## magnesium sulphate (MgSO4) in I-4
revTPSS results
volume: 17.6 Å³ per atom
expt.: MgSO4 (Pnma): volume 11.30 Å³/atom (4 K, diffraction)

## Br3 Cl1 Li2 Mg1 in Amm2
BLYP results
mean electron effective mass: 0.36 electron masses

## Al1 Au1 in Pnma
SevenNet-0 (machine-learned potential) results
remark: doubtful: it relaxed to a cell whose proportions differ from the given one's by over 8%
formation energy: -0.41 eV per atom
expt.: Al1 Au1 (β): formation enthalpy -77.4 kJ/mol

## Ga2 Rh3 Sr1 in P6/mmm
rev-vdW-DF2 results
lowest optical phonon at the zone centre (negative if imaginary): 55.84 cm⁻¹

## Ag1 Ni1 Sr1 Zn2 in Cmcm
MACE-MPA-0 (machine-learned potential) results
bulk modulus: 50 GPa

## Al4 Au4 La1 Sc2 Y1 in C2/m
PBEsol results
formation energy: -0.78 eV per atom

## Cu3 Ni1 in Fm-3m
LDA results
density of states within about 0.2 eV of the Fermi level: 0.390 states/eV per atom
mean Fermi velocity: 6.180 10⁵ m/s

## half-Heusler MgCuSb
PBEsol results
density of states within about 0.4 eV of the Fermi level: 0.136 states/eV per atom
highest zone-centre vibration of the computed cell: 235.6 cm⁻¹

## Se3 Sn4 Te1 in R-3m, +1.5% (0001) biaxial strain
r²SCAN results
remark: without LO-TO splitting
highest zone-center phonon frequency: 151 cm⁻¹

## ZnPbP2 in I-42d, +3% biaxial strain in the (001) plane
vdW-DF2 results
energy relative to the unstrained cell: 9.742 meV/atom
mean in-plane stress, positive in tension: 1.897 GPa

## In3Ga5Se5S3 in P3m1
LDA results
calculated band gap: 0.63 eV

## Sc1 Zn2 in P6/mmm
SevenNet-0 (machine-learned potential) results
volume: 17.6 Å³ per atom

## K2 Li2 Se4 Ti1 in C222
HSE06 results
calculated smallest direct gap: 2.703 eV

## Mg1 O3 Zn2 in I-4m2, -2.25% (110) biaxial strain
r²SCAN results
strain normal to the (110) plane: 3.220 %

## RbBe2F5 in C2
HISS results
calculated smallest direct gap: 10.52 eV

## Sr2AuAs in R-3m
PET-OMat-S (machine-learned potential) results
formation energy: -0.93 eV per atom

## Se3 Sr1 in Pc
PBEsol results
transverse speed of sound in a polycrystal: 1.609 km/s
elastic Debye temperature: 178.3 K

## Ba2 Mg3 Zn1 in R-3m
PBEsol results
density of states within about 0.2 eV of the Fermi level: 1.055 states/eV per atom
Drude plasma energy (mean over directions): 3.521 eV
Drude plasma energy (in the basal plane): 3.422 eV
Drude plasma energy (along c): 3.711 eV
resistivity times mean free path, ρλ (mean over directions): 14.13 10⁻¹⁶ Ω m²
resistivity times mean free path, ρλ (in the basal plane): 15.23 10⁻¹⁶ Ω m²

## Ca3 Mg1 O4 in P-43m
GAM results
formation energy: -2.34 eV per atom

## Ga3 La2 Sr1 in P4/mmm
HSE06 results
elastic constant C33: 77.28 GPa
elastic constant C44: 34.89 GPa
Poisson's ratio (Hill average): 0.234
longitudinal speed of sound in a polycrystal: 3.849 km/s
transverse speed of sound in a polycrystal: 2.267 km/s
elastic Debye temperature: 247.0 K

## Zr2HfNbSe8 in C2/m
rVV10 results
remark: without LO-TO splitting
highest zone-center phonon frequency: 245 cm⁻¹

## F2 In1 Lu1 O2 in Pc
r²SCAN results
mean electron effective mass: 0.38 electron masses

## Al1 B2 N3 in Cm, [100] axis strained uniaxially by -3%
r2SCAN+rVV10 results
lowest optical phonon at the zone centre (negative if imaginary): 152.1 cm⁻¹
mean lattice thermal conductivity at 300 K: 216.5 W/(m K)
mean lattice thermal conductivity at 300 K with a single isotope of each element: 227.8 W/(m K)

## Co1 Ni1 Pt2 in P-1
PBEsol+SOC results
net magnetic moment: 0.76 μB per atom